crystal & space group & case & expt. & functional & remark & average volume per atom [Å3/atom] \\
\hline
Li2ZnSiS2Se2 & C2 & - & - & DFT (PBEsol) & - & 20 \\
Sr2SH2 & I4/mmm & - & - & MS2 & - & 19 \\
Al2S3 & #12 & - & - & PET-OMat-S (machine-learned potential) & - & 18 \\
CaRh2Y & #65 & - & - & DFT (r2SCAN) & - & 20 \\
BaO2Ru2S4 & #5 & - & - & DFT (LDA) & - & 19 \\
ORb6Te2 & #225 & - & - & N12 & - & 39 \\
AlAsGa3N3 & #8 & - & - & HISS & - & 13 \\
YZn3 & #221 & - & YZn3 (Pnma): volume = 18.62 Å³/atom (diffraction) & WC & - & 18 \\
S3Se2Sn6Te & #5 & - & - & hybrid DFT (HSE06) & doubtful: the cells may differ in a second way, such as a distortion that only some of them made, so their differences needn't come from the stated change & 27 \\
L12 NbRu3 & - & - & - & DFT (PBEsol) & - & 14 \\
As4CdSn2Zn & #82 & at 1.5 GPa & - & DFT (PBEsol) & - & 26 \\
CrC & Fm-3m & -1.6% biaxial strain in the (110) plane & - & optB88-vdW & - & 9 \\
InScSe2 & #194 & +2% (0001) biaxial strain & - & r2SCAN+rVV10 & - & 26 \\
Al2Se5 & #87 & - & - & DFT (PBEsol) & - & 24 \\
O5Ta2 & #59 & -3% [010] uniaxial strain & unstrained O5Ta2 (Pmmm): volume = 12.73 Å³/atom (diffraction) & DFT (PBEsol) & - & 14 \\
AgCNS & #58 & - & volume = 20.16 Å³/atom (diffraction) & DFT (r2SCAN) & - & 20 \\
Cd2MgS4Zn & #111 & - & - & PET-OMAD-S (machine-learned potential) & - & 23 \\
GaGe2MgY & #156 & - & - & MACE-MPA-0 (machine-learned potential) & - & 22 \\
BaBrClH & #6 & -1% (001) biaxial strain & - & DFT (r2SCAN) & - & 27 \\
MgNSY & #123 & - & - & PET-OMat-S+D3(BJ) (machine-learned potential) & - & 16 \\
Ge2O7Y2 & #12 & +1% (001) biaxial strain & unstrained Ge2O7Y2 (P43212): volume = 13.01 Å³/atom (295 K, diffraction) & PBEsol+SOC & - & 14 \\
GeMg3Pt3 & #166 & - & - & mBEEF & - & 17 \\
BrCl2Cs & #194 & - & - & rSCAN & - & 51 \\
Br2PSbSr4 & #119 & at 4 GPa & - & optB88-vdW & - & 31 \\
CaCd2La & #225 & - & - & hybrid DFT (HSE06) & - & 30 \\
CaSn2 & Cmcm & - & - & MACE-MPA-0 (machine-learned potential) & - & 28 \\
SrCa2O3 & Immm & - & - & rigid-ion Morse (force field) & - & 16 \\
LaRu2Al2 & I4/mmm & - & - & r2SCAN+SOC & - & 19 \\
La2MgO6Ti & #12 & - & La2MgO6Ti (P21/c): volume = 12.10 Å³/atom (diffraction) & DFT (r2SCAN) & - & 12 \\
Pb5S2Se2Te & #160 & -2% [0001] uniaxial strain & - & AM05 & - & 28 \\
CoSn2 & #140 & - & volume = 18.42 Å³/atom (diffraction) & BEEF-vdW & - & 19 \\
Al4In2P3Sb3 & #156 & - & - & hybrid DFT (HSE06) & - & 26 \\